Simulation summary

compound & space group & system & functional & result & measured \\
\hline
AlB2-type niobium diboride & P6/mmm & - & PET-MAD-S 1.6 (machine-learned potential) & shear modulus (Hill average) 161.5 GPa; Young's modulus (Hill average) 381.0 GPa; elastic constant C11 430.4 GPa; elastic constant C12 72.87 GPa; elastic constant C13 127.6 GPa; elastic constant C33 282.4 GPa & Young's modulus = 539 GPa (powder) \\
K$_2$AuP & Cmcm & - & PET-OMAD-S (machine-learned potential) & shear modulus (Hill average) 10.26 GPa; Young's modulus (Hill average) 26.58 GPa; Poisson's ratio (Hill average) 0.296; longitudinal speed of sound in a polycrystal 2.751 km/s; transverse speed of sound in a polycrystal 1.482 km/s; elastic Debye temperature 163.8 K & - \\
zinc-blende mercury(II) selenide & F$\bar{4}$3m & - & PBEsol & shear modulus (Hill average) 14.30 GPa; Young's modulus (Hill average) 39.26 GPa; elastic constant C11 61.34 GPa; elastic constant C12 46.52 GPa; elastic constant C44 22.15 GPa; highest zone-centre vibration of the computed cell 166.4 cm⁻¹ & shear modulus = 14.8 GPa (isotropic average of measured elastic constants), C11 = 61 GPa (cubic), C12 = 44 GPa (300 K), C44 = 22 GPa (cubic) \\
TaNb$_2$CN$_2$ & P3m1 & - & PET-MAD-S 1.6 (machine-learned potential) & shear modulus (Hill average) 185.0 GPa; Young's modulus (Hill average) 449.4 GPa; elastic constant C11 504.5 GPa; elastic constant C12 133.5 GPa; elastic constant C13 110.1 GPa; elastic constant C33 659.1 GPa & - \\
AlInP$_2$ & P$\bar{4}$m2 & - & PBEsol & shear modulus (Hill average) 38.13 GPa; Young's modulus (Hill average) 98.14 GPa; highest zone-centre vibration of the computed cell 413.3 cm⁻¹; energy of mixing from InP and AlP in the F-43m structure 11.18 meV/atom; Poisson's ratio (Hill average) 0.287; longitudinal speed of sound in a polycrystal 5.853 km/s & - \\
B1 burnt lime & - & - & PBEsol & shear modulus (Hill average) 80.29 GPa; Young's modulus (Hill average) 195.7 GPa; elastic constant C11 229.4 GPa; elastic constant C12 59.28 GPa; elastic constant C44 77.27 GPa & shear modulus = 81.2 GPa (lime, 298 K, isotropic average), Young's modulus = 181 GPa (polycrystal, 273 K), C11 = 226.2 GPa (B1, single crystal, 295 K), C12 = 58.1 GPa (Brillouin scattering), C44 = 81 GPa (NaCl type, single crystal, 298 K) \\
NbMoGe$_4$ & P4/mmm & - & PET-OMat-S (machine-learned potential) & shear modulus (Hill average) 105.7 GPa; Young's modulus (Hill average) 252.9 GPa; elastic constant C11 234.0 GPa; elastic constant C12 116.4 GPa; elastic constant C13 64.97 GPa; elastic constant C33 288.7 GPa & - \\
SrPb$_3$Te$_4$ & Pm$\bar{3}$m & - & PET-OMAD-S (machine-learned potential) & shear modulus (Hill average) 18.77 GPa; Young's modulus (Hill average) 47.79 GPa; highest zone-centre vibration of the computed cell 139.6 cm⁻¹; energy of mixing from SrTe and PbTe in the Fm-3m structure 5.927 meV/atom; Poisson's ratio (Hill average) 0.273; longitudinal speed of sound in a polycrystal 2.851 km/s & - \\
YHg & Pm$\bar{3}$m & - & PET-OMAD-S (machine-learned potential) & shear modulus (Hill average) 26.66 GPa; Young's modulus (Hill average) 70.63 GPa; elastic constant C11 90.44 GPa; elastic constant C12 55.45 GPa; elastic constant C44 35.36 GPa; Poisson's ratio (Hill average) 0.325 & - \\
rock-salt lead monoselenide & - & at 6 GPa & PBE & shear modulus (Hill average) 32.69 GPa; Young's modulus (Hill average) 85.13 GPa; elastic constant C11 181.6 GPa; elastic constant C12 16.80 GPa; elastic constant C44 15.58 GPa; Poisson's ratio (Hill average) 0.302 & PbSe (Fm-3m) at ambient pressure: shear modulus = 25.3 GPa (300 K, from measured sound speeds, ultrasonic pulse-echo), C44 = 15.91 GPa (298 K); PbSe (rock salt, Fm-3m) at ambient pressure: Young's modulus = 65.2 GPa (ultrasonic sound velocity), C11 = 123.7 GPa (298 K), C12 = 19.3 GPa (298 K), Poisson's ratio = 0.29 (ultrasonic sound velocity) \\
cubic boron monoarsenide & - & +2.4% uniaxial strain along [001] & PBEsol & shear modulus (Hill average) 125.9 GPa; Young's modulus (Hill average) 286.6 GPa; energy relative to the unstrained cell 6.004 meV/atom; uniaxial stress, positive in tension 5.996 GPa; Poisson's ratio (Hill average) 0.138 & unstrained BAs (cubic, F-43m): Young's modulus = 388 GPa (single crystal), Poisson's ratio = 0.22; unstrained BAs (zincblende, F-43m): shear modulus = 128 GPa (single crystal, averaged) \\
rock-salt sodium fluoride & Fm$\bar{3}$m & at 6 GPa & LDA & shear modulus (Hill average) 43.74 GPa; Young's modulus (Hill average) 112.7 GPa; elastic constant C11 199.6 GPa; elastic constant C12 33.48 GPa; elastic constant C44 27.62 GPa & NaF (Fm-3m) at ambient pressure: C11 = 97 GPa, C44 = 28 GPa (single crystal); NaF (NaCl type, Fm-3m) at ambient pressure: C12 = 23.8 GPa (single crystal, 300 K, adiabatic); NaF (cubic, Fm-3m) at ambient pressure: shear modulus = 31 GPa (polycrystal, 293 K), Young's modulus = 77 GPa (polycrystal, 293 K) \\